Simulation summary

* SrFeBi2O6 (R3), two-up, one-down spin sequence: sX-LDA net spin moment 0.13 μB per atom
* Ti2N2BrI (Pmm2), in the Hf2N2BrI lattice: rev-vdW-DF2 bulk modulus 18 GPa
* CoAgSb6 (R-3): DFT-r2SCAN frequency of the lowest Γ-point optical mode (negative values denote imaginary frequencies) 37.84 1/cm
* SnPTe3 (P2_1/m): TPSS (remark: doubtful: it includes the strain energy of another functional's geometry) formation energy per atom -0.02 eV atom⁻¹
* Nb2Ir2GaBi (I-42d), in the Nb2Co2GaBi lattice: DFT-HSE06 calculated band gap 1.05 eV
* NiIn5 (Pmma): DFT (LDA) (remark: doubtful: it includes the strain energy of another functional's geometry) formation energy per atom -0.06 eV atom⁻¹
* MnSe2 (R-3m), on the lattice of MnS2: DFT (LDA) density of states N(E) averaged over approximately EF ± 0.2 eV 0.653 states/eV per atom, electron spin polarization in an energy window around EF -33.86 %, highest spin moment of any atom 2.368 μ_B [experimental value: unstrained MnSe2 (pyrite, Pa-3): ordered moment = 5 μB (for Mn)]
* FePd3Ni4 (I4/mmm): PET-OMat-S (machine-learned potential) formation energy per atom -0.02 eV atom⁻¹
* ordered In0.25Ga0.75N (Pmm2): PET-OMat-S (machine-learned potential) volume 12.8 Å3/atom
* Ca2FeMoO6 (Fm-3m): DFT-r2SCAN net spin moment 0.40 μB per atom [experimental value: Ca2FeMoO6 (P21/c): net moment = 0.36 μB/atom (give or take 0.1, with Fe on 4% of the Mo sites, at 5 K, by SQUID magnetometry, on a polycrystal)]
* NbSnPtS6 (R3): HISS+SOC calculated band gap 0.00 eV
* C2H12F6N6Ti (C2/m), +2.4% biaxial strain parallel to (001): rVV10 total energy per atom referenced to zero strain 2.498 meV/atom, mean in-plane stress σ∥ (positive = tensile) 1.659 GPa
* Y2Ag2Ga3 (C2/m): DFT-PBEsol density of states N(E) averaged over approximately EF ± 0.2 eV 0.428 states/eV per atom
* Tl2MnSnTe4 (I-42m): TPSSh net spin moment 0.00 μB per atom
* Li2TlICl2 (I-42m): MS2 calculated band gap 3.39 eV
* ordered GaI0.5Br0.5 (C2/m), -1.6% biaxial strain parallel to (001): r2SCAN+D3(BJ) total energy per atom referenced to zero strain 2.968 meV/atom, mean in-plane stress σ∥ (positive = tensile) -0.857 GPa
* Pb2CdS3 (Immm): PET-OMat-S (machine-learned potential) modulus of rigidity (Hill average) 21.35 GPa, modulus of elasticity (Hill average) 56.55 GPa, isotropic Poisson ratio (VRH) 0.324, longitudinal sound speed in the polycrystalline material 3.452 km s⁻¹, transverse sound velocity vt of the polycrystalline aggregate 1.760 km s⁻¹, Debye temperature (elastic) 200.8 K
* Pb2HgSe2Te (Cm): WC volume 28.9 Å3/atom
* SrAg2SeTe (P3m1): DFT-HSE06 lattice parameter along the a axis 4.588 Å, cell length c 7.489 Å, volumetric mass density 6.204 g/cm3, average nearest-neighbor distance 2.875 Å, minimum distance from Te to its nearest neighbors 2.852 Å, largest Te–ligand distance in the first coordination shell 2.858 Å
* K2TaNbO6 (Cm): GW (G0W0 from r2SCAN) calculated band gap 3.57 eV [experimental value: KTa0.5Nb0.5O3 (alloy): band gap = 3.6 eV]
* GeSeTe (Immm), under an applied pressure of 1.5 GPa: DFT (LDA) density of states N(E) averaged over approximately EF ± 0.2 eV 0.328 states/eV per atom
* Co2Pd2GeSi (P4mm): HISS (remark: doubtful) volume 14.8 Å3/atom
* AgFeRh4Al2 (P4/mmm): MACE-MPA-0 (machine-learned potential) formation energy per atom -0.48 eV atom⁻¹
* BaIrPtO6 (P312), +0.5% biaxial strain in the (0001) plane: DFT-r2SCAN volume 15.5 Å3/atom
* Cu4Ag2Al9 (P-1): EAM (force field) volume 15.5 Å3/atom
* Sm2Fe6Si3 (Amm2): DFT-PBE volume 15.5 Å3/atom
* Ga5ScN6 (Pmm2), in the Ga5AlN6 lattice: DFT-r2SCAN average nearest-neighbor distance 1.926 Å, average nearest-neighbor distance at the 4-coordinate Sc site 2.039 Å
* CdIn2S4 (R-3m), on the lattice of CdBi2S4: HSE06+D3 calculated minimum direct energy gap 1.761 eV, hole eff. mass (directional harmonic avg.) 1.252 m₀ [experimental value: unstrained CdIn2S4 (Fd-3m): hole mass = 0.3 m_e; unstrained CdIn2S4 (phase not stated): smallest direct gap = 2.65 eV (77 K, photovoltaic effect)]
* Mn3Sn (Fm-3m): AM05 (remark: not the ground state) density of states N(E) averaged over approximately EF ± 0.2 eV 1.345 states/eV per atom, mean Fermi velocity ⟨vF⟩ 2.339 10⁵ m/s, electron spin polarization in an energy window around EF -54.51 %, highest spin moment of any atom 3.234 μ_B [experimental value: Mn3Sn (hexagonal, AB-stacked breathing kagome, P63/mmc): ordered moment = 3 μB (for Mn, neutron diffraction)]
* Ga4As3F3 (Cm): DFT-PBEsol conduction-band effective mass 0.07 m₀
* SmNiRuGe2 (I-4m2), under an applied pressure of 4.5 GPa: optB88-vdW+U+SOC density of states N(E) averaged over approximately EF ± 0.2 eV 0.870 states/eV per atom, highest spin moment of any atom 5.276 μ_B, max. abs. orbital moment on a single atom 1.478 μ_B
* Cs2SnCl2At2 (I4/mmm), under an applied pressure of 1 GPa: DFT-PBEsol hole eff. mass (directional harmonic avg.) 0.212 m₀